{"formula": "CaCdO2", "sg": "Pmma", "xc": "HSE06", "volume [Å³/atom]": 16}
{"formula": "Rb2CrO3", "sg": "C2/c", "xc": "r²SCAN", "volume [Å³/atom]": 17}
{"formula": "NiNb2O4(SO3)2", "sg": "P-1", "xc": "r²SCAN+U", "volume [Å³/atom]": 13}
{"formula": "TlAgTe3", "sg": "C2/c", "xc": "r²SCAN", "volume [Å³/atom]": 33}
{"formula": "Cs4FeO3", "sg": "P-1", "xc": "r²SCAN+U", "volume [Å³/atom]": 27}
{"formula": "YRuB2", "sg": "Pnma", "xc": "r²SCAN", "volume [Å³/atom]": 12}
{"formula": "Zr2NbC", "sg": "C2/m", "xc": "r²SCAN", "volume [Å³/atom]": 17}
{"formula": "Ba3CdO", "sg": "I4/mcm", "xc": "r²SCAN+rVV10", "volume [Å³/atom]": 33}
{"formula": "InGaAsP", "sg": "R3m", "xc": "r²SCAN+rVV10", "volume [Å³/atom]": 24}
{"formula": "HgBi2", "sg": "P-3m1", "xc": "r²SCAN+rVV10", "volume [Å³/atom]": 32}
{"formula": "Lu2Si2O7", "sg": "P4_32_12", "xc": "r²SCAN", "volume [Å³/atom]": 12, "observed": "volume 11.70 Å³/atom (293 K, diffraction)"}
{"formula": "Ga2AlTe3", "sg": "C2/m", "xc": "r²SCAN", "volume [Å³/atom]": 33}
{"formula": "In2Ti2O7", "sg": "Pnma", "xc": "r²SCAN", "volume [Å³/atom]": 11}
{"formula": "Ba3TiO5", "sg": "P4/ncc", "xc": "r²SCAN", "volume [Å³/atom]": 18}
{"formula": "Ag2HgGeSe2S2", "sg": "Pmn21", "xc": "HSE06", "volume [Å³/atom]": 25}
{"formula": "YNiAl3", "sg": "Pnma", "xc": "r²SCAN", "volume [Å³/atom]": 17}